GGA-PBE gives cubic perovskite RbMgH₃ a calculated electronic band gap of 2.32 eV.

HSE06 hybrid DFT predicts that orthorhombic TiSn₂O₆ in No. 21 has a calculated electronic band gap of 4.61 eV.

HSE06@PBE gives a wurtzite GaP(101̄0) slab in No. 186 (13.4 Å slab) a calculated electronic band gap of 2.07 eV. Experimentally, GaP (P63mc) has a band gap of 2.19 eV (nanostructure, film, 10 K, photoluminescence excitation).

r²SCAN+D3(BJ)-ATM+SOC gives body-centered cubic Mo a calculated electronic band gap of 0.00 eV. When Mo (Im-3m) is measured, the band gap is 0 eV (a metal, no gap).

PBE0@PBE gives a (101̄0) slab of CdTe (thickness of about 12 Å, with substitution of the outermost Te by Se) a calculated electronic band gap of 2.40 eV.

HSE06@PBE predicts that the (11-20) surface of Al3P2As in P3m1 (9.8 Å film) has a calculated electronic band gap of 1.56 eV.

DFT-LDA gives Rb2SnBr2Cl4 in I4/mmm a calculated electronic band gap of 1.68 eV.

r2SCAN meta-GGA predicts that trigonal ordered Al₀.₅Ga₀.₅As in No. 156 has a calculated electronic band gap of 1.21 eV.

GGA-PBE gives a tetragonal LiBeP(100) slab in No. 129 (5.4 Å slab) a calculated electronic band gap of 0.80 eV.

GGA-PBEsol gives a sheet of Hf2ZrTiS8 a calculated electronic band gap of 0.64 eV.

vdW-DF gives monoclinic ordered WS₁.₅Se₀.₅ in No. 6 a calculated electronic band gap of 1.08 eV.

revPBE gives L12 Ni₃Mn in No. 221 a calculated electronic band gap of 0.00 eV. When it is measured, the band gap is 0 eV (ordered fcc, metallic, no gap).

HSE06 hybrid DFT predicts that monoclinic Sr₂HfZrO₆ in No. 12 has a calculated electronic band gap of 5.29 eV.

PBEsol+D3 gives a 2D slab of monoclinic ordered Cd₀.₅Hg₀.₅Br₂ in No. 12 (1L) a calculated electronic band gap of 2.25 eV.

GGA-PBE predicts that the (10-10) surface of wurtzite CuCl in P63mc (12.9 Å film) has a calculated electronic band gap of 1.18 eV. In experiments on bulk CuCl (F-43m), the band gap is 3.5 eV (direct).

GGA-PBEsol gives tetragonal Mg₂LiNi₃In₂ in No. 115 a calculated electronic band gap of 0.00 eV.

HSE06 hybrid DFT gives monoclinic GaAlO₃ in No. 8 a calculated electronic band gap of 5.04 eV. In experiments on GaAlO3 (alloy, R-3c), the band gap is 6.45 eV (film, XPS energy-loss onset).

PBE+D3 predicts that rhombohedral ordered InSe₀.₅S₀.₅ in No. 160 has a calculated electronic band gap of 0.56 eV.

DFT-LDA gives cubic Ta₁₂GaGe₃ in No. 202 a calculated electronic band gap of 0.00 eV.

WC predicts that diamond cubic Si in No. 227 has a calculated electronic band gap of 0.51 eV. When it is measured, the band gap is 1.12 eV (adamantine, 300 K).

GGA-PBE gives an orthorhombic CrB₄(110) slab in No. 71 (7.2 Å slab) (remark: doubtful) a calculated electronic band gap of 0.00 eV.

PW91 gives orthorhombic TiNiGe in No. 62 a calculated electronic band gap of 0.00 eV.

HSE03 predicts that cubic Mo₄GaS₈ in No. 216 has a calculated electronic band gap of 0.00 eV.

GGA-PBE predicts that tetragonal Sr₂CuO₄ in No. 139 has a calculated electronic band gap of 0.00 eV.